Simulation summary

* NiRu3Si8 in Pm-3m, No. 221: DFT (PBEsol) volume 14.4 Å³/atom
* trigonal tellurium: r2SCAN meta-GGA volume 36.1 Å³/atom [measured: volume = 33.77 Å³/atom (diffraction)]
* β-lithium aluminide in Fd-3m, No. 227: PET-OMat-S (machine-learned potential) volume 15.9 Å³/atom
* SnC2Si9 in P3: MACE-MPA-0 (machine-learned potential) volume 17.5 Å³/atom